PbAg2SrCl6 (space group R-3, no. 148), pressurized to 3 GPa by PET-OMat-S (machine-learned potential) -> volume per atom 26.9 Å^3/atom
CoMnTe (space group F-43m, no. 216), -3% strain applied along the [111] axis by rMS-RPBEl -> volume per atom 16.3 Å^3/atom
AlInLaGe2 (space group P3m1, no. 156) by PET-OMAD-S (machine-learned potential) -> volume per atom 23.7 Å^3/atom
SeO2 (space group P42/mbc, no. 135) by MACE-MPA-0+D3(BJ) (machine-learned potential) -> volume per atom 14.8 Å^3/atom; vs observed: volume = 14.65 Å³/atom (173 K, diffraction)
Ti3Pb2O8 (space group C2/m, no. 12), +0.5% (010) biaxial strain by SevenNet-l3i5 (machine-learned potential) -> volume per atom 14.3 Å^3/atom
In4Rh3Ir (space group Im-3m, no. 229) by r2SCAN meta-GGA -> volume per atom 16.5 Å^3/atom
Nb2ScLuO8 (space group Cm, no. 8) by MACE-MPA-0 (machine-learned potential) -> volume per atom 14.8 Å^3/atom
B3 AlP, -1.6% (111) biaxial strain by DFT-LDA -> volume per atom 19.6 Å^3/atom
AlMn2Mo (space group Fm-3m, no. 225), -1.5% (001) biaxial strain by LAK (remark: doubtful) -> volume per atom 15.2 Å^3/atom
ordered PbGe0.5Sn0.5 (space group P3m1, no. 156) by r2SCAN meta-GGA -> volume per atom 35.2 Å^3/atom
Os2LuSi2 (space group I4/mmm, no. 139) by r2SCAN meta-GGA -> volume per atom 16.3 Å^3/atom
α′-Ga2S3 (space group Cc, no. 9), +2.4% (001) biaxial strain by SevenNet-0 (machine-learned potential) -> volume per atom 23.4 Å^3/atom; vs observed: unstrained Ga2S3 (Cc): volume = 21.34 Å³/atom (294 K, diffraction)
SnAg2Se3 (space group Imm2, no. 44) by MACE-MPA-0 (machine-learned potential) -> volume per atom 28.7 Å^3/atom
K2NiF4-type ZrBa2O4, pressurized to 12 GPa by PET-MAD-S 1.6 (machine-learned potential) -> volume per atom 15.5 Å^3/atom; vs observed: ZrBa2O4 (I4/mmm) at ambient pressure: volume = 17.16 Å³/atom (diffraction)
AgAuBaGe2 (space group I-4m2, no. 119) by r2SCAN meta-GGA -> volume per atom 22.8 Å^3/atom
B2 KH, -1.2% (001) biaxial strain by r2SCAN+D4 -> volume per atom 18.3 Å^3/atom; vs observed: unstrained KH (Fm-3m): volume = 23.15 Å³/atom (diffraction)
MgSiPSb (space group I212121, no. 24) by r2SCAN meta-GGA -> volume per atom 25.1 Å^3/atom
SrCu2 (space group Fd-3m) by MS-PBEl -> volume per atom 19.7 Å^3/atom
PtZrGe2 (space group P4/nmm, no. 129) by MACE-MPA-0 (machine-learned potential) -> volume per atom 17.7 Å^3/atom
VFe (space group Pm-3m) by r2SCAN meta-GGA (remark: doubtful) -> volume per atom 12.6 Å^3/atom; vs observed: volume = 12.32 Å³/atom (diffraction)
SbAsN2O2 (space group P1, no. 1) by PBE0 -> volume per atom 17.7 Å^3/atom
Hf2N2S (space group P-3m1), at 2 GPa by CHGNet 0.3.0 (machine-learned potential) -> volume per atom 14.2 Å^3/atom
Lu2CCl2 (space group R-3m) by DFT-LDA -> volume per atom 19.0 Å^3/atom
Pb2ZnMgAs4 (space group I-4, no. 82) by DFT-LDA -> volume per atom 27.4 Å^3/atom